Simulation summary

Within PET-OMAD-S (machine-learned potential), trigonal In2BP3 in P3m1, trigonal is found to have a modulus of rigidity (Hill average) of 30.91 GPa, a Young's modulus (Voigt–Reuss–Hill average) of 81.60 GPa, an elastic tensor component C11 of 102.6 GPa, an elastic tensor component C12 of 52.56 GPa, an elastic tensor component C13 of 50.67 GPa and an elastic tensor component C33 of 187.3 GPa. rhombohedral ordered PbHf0.5Zr0.5O3 in R3m, rhombohedral ((11-20) plane strained biaxially by +2.4%, remaining dimensions unchanged) was studied in vdW-DF-cx (remark: doubtful), where its mh* (harmonic average over directions) equals 1.832 m₀. In experiments on Ce2BiO2 (I4/mmm), the volume is 22.35 Å³/atom (diffraction). tetragonal Ce2BiO2 in I4/mmm, tetragonal was studied in SevenNet-0 (machine-learned potential), where its volume per atom equals 21.3 Å^3/atom. Within PBE+D3(BJ), a two-dimensional structure of BiSbSe3 (remark: doubtful) is found to have an electron affinity (EA) of 4.89 eV. Within DFT (PBE), tetragonal SrFeSiO2 in P4/mmm, tetragonal is found to have a calculated band gap Eg of 0.00 eV. Measurements on TiFeH2 (P2/m) find a volume of 7.78 Å³/atom (diffraction). orthorhombic TiFeH2 in Pmma, orthorhombic was studied in DFT (PBE), where its volume per atom equals 7.8 Å^3/atom. Within DFT (PBE), a two-dimensional structure of AuGaSeTe is found to have a density of states within about 0.2 eV of the Fermi energy of 0.647 states/eV per atom. rhombohedral ordered Sn1.5Ge1.5N4 in R3, rhombohedral was studied in PET-OMat-S+D3(BJ) (machine-learned potential), where its bulk modulus equals 120 GPa. Within DFT (PBEsol), monoclinic Mn3PtTe4 in C2/m, monoclinic (spin-paired calculation) is found to have an a-axis lattice constant of 12.40 Å, a b lattice parameter of 4.084 Å, a lattice parameter c of 7.082 Å, a crystal density of 9.856 g/cm3 and an average nearest-neighbor distance of 2.498 Å. Within SevenNet-l3i5 (machine-learned potential), tetragonal Ti2N2O in I4/mmm, tetragonal is found to have a modulus of rigidity (Hill average) of 30.27 GPa, a Young's modulus (Voigt–Reuss–Hill average) of 85.99 GPa, a Poisson's ratio (Hill) of 0.420, a longitudinal sound velocity vl (polycrystalline) of 8.265 km s⁻¹, a vt (polycrystal) of 3.063 km s⁻¹ and an elastic-constant Debye temperature TD of 425.6 K. Pb2TiSnO6 in P4/mmm was studied in DFT (PBEsol), where its volume per atom equals 12.8 Å^3/atom. Within DFT (PBE), RuMoN2 in P3m1 is found to have a volume per atom of 10.3 Å^3/atom. Within PBEsol+U, tetragonal ordered PbHf0.5Ti0.5O3 in P4mm, tetragonal ((100) plane strained biaxially by +1.5%, remaining dimensions unchanged) is found to have an effective mass of electrons of 0.33 m₀. Within PBE+D3(BJ), rhombohedral LiAsBr4 in R-3m, rhombohedral is found to have a crystal density of 4.630 g/cm3, an average nearest-neighbor distance of 2.722 Å, an a-axis lattice constant of 3.915 Å, a lattice parameter c of 32.54 Å and an avg. NN distance at the As site (6 neighbors) of 2.748 Å. HfVW in Imma was studied in SevenNet-0 (machine-learned potential), where its lowest optical phonon frequency at Γ (imaginary shown as negative) equals 38.13 cm^-1. Within DFT (PBE), CrMnO4 in Cmmm is found to have a heat of formation of -1.86 eV per atom. Within DFT (r2SCAN), trigonal NbSiC2 in P3m1, trigonal is found to have a heat of formation of -0.09 eV per atom. monoclinic LuScSi2O7 in C2, monoclinic was studied in DFT (PBE), where its avg. NN distance at the Sc site (6 neighbors) equals 2.136 Å. Measurements on Mg2GeO4 (spinel, Fd-3m) find an optical gap of 5.1 eV (film, spectroscopic ellipsometry). trigonal magnesium orthogermanate in P-3m1, trigonal (-0.5% isotropic strain within the (0001) plane) was studied in DFT (r2SCAN), where its calculated smallest valence-to-conduction band gap at the same k-point equals 4.038 eV. Within DFT (PBE), SnSi7C8 in P3m1 is found to have an a-axis lattice constant of 3.161 Å, a lattice parameter c of 20.78 Å, a crystal density of 3.800 g/cm3 and an average nearest-neighbor distance of 1.909 Å. Within SevenNet-0+D3(BJ) (machine-learned potential), orthorhombic ordered In0.5Al0.5As0.5Sb0.5 in Pmm2, orthorhombic ((100) plane strained biaxially by +1.5%, remaining dimensions unchanged) (remark: without LO-TO splitting) is found to have an ω_max(Γ) of 306 cm^-1. Within DFT (PBE), a two-dimensional structure of stannous sulfide is found to have an a-axis lattice constant of 4.081 Å, a b lattice parameter of 4.298 Å, an average nearest-neighbor distance of 2.592 Å and a thickness excluding van der Waals radii of 2.848 Å. titanium(IV) oxide-II ((010) plane strained biaxially by +2.4%, remaining dimensions unchanged) was studied in Buckingham (force field), where its total energy per atom referenced to zero strain equals 17.56 meV/atom and its mean in-plane stress σ∥ (positive = tensile) equals 11.07 GPa. Within PW91, orthorhombic Al2B3N4P in Imm2, orthorhombic is found to have a calculated smallest valence-to-conduction band gap at the same k-point of 1.114 eV.